DFT results

With DFT-PBE, we obtain for hexagonal TiReSe₄ in P-6m2 a magnetic moment of 0.09 μ_B/atom. Calculations on hexagonal VMoS₂Se₂ in P-6m2 with DFT-PBE yield a magnetic moment of 0.15 μ_B/atom. Calculations on monoclinic CoAgCu₂ in P2 with DFT-PBEsol yield a magnetic moment of 0.38 μ_B/atom. With r2SCAN+rVV10, we obtain for hexagonal LaCrGe₃ in P6₃/mmc (under biaxial strain of -1% in the (0001) plane) a magnetic moment of 0.38 μ_B/atom. Experimentally, unstrained LaCrGe3 (hexagonal, P63/mmc) has a saturation moment per atom of 0.25 μB. Calculations on VAlO3 in R32 (+1.5% biaxial strain in the (0001) plane, other dimensions held) with DFT-PBEsol yield a magnetic moment of 0.40 μ_B/atom. Calculations on hexagonal FeNiHg₄ in P6₂22 with DFT-PBE yield a magnetic moment of 0.49 μ_B/atom. Calculations on cubic VNiP in F-43m with DFT (r2SCAN) yield a magnetic moment of 0.67 μ_B/atom. Calculations on tetragonal MnCoGa₂ in I4/mmm (uniaxial strain ε = -1.5% along [001]) with DFT-PBEsol yield a magnetic moment of 0.00 μ_B/atom. Experiment gives unstrained MnCoGa2 (Fm-3m) a saturation moment per atom of 0.335 μB (5 K, magnetometry). With DFT (LDA), we obtain for tetragonal EuTiO₃ in I4/mcm a magnetic moment of 1.36 μ_B/atom. Experimentally, it has a saturation moment per atom of 1.346 μB (perovskite, slightly tetragonal at low temperature, powder, SQUID magnetometry). With DFT (LDA), we obtain for CoNiCu2 in P3m1 (-3% biaxial strain in the (0001) plane, other dimensions held) a magnetic moment of 0.53 μ_B/atom. Calculations on rhombohedral CrMoCN in R3m with revPBE yield a magnetic moment of 0.31 μ_B/atom. With hybrid DFT (HSE06), we obtain for trigonal Ge₂VSbTe₅ in P3m1 (under biaxial strain of -1.5% in the (0001) plane) (remark: doubtful: the run may have ended in a false, metastable or unconverged electronic or spin state) a magnetic moment of 0.24 μ_B/atom.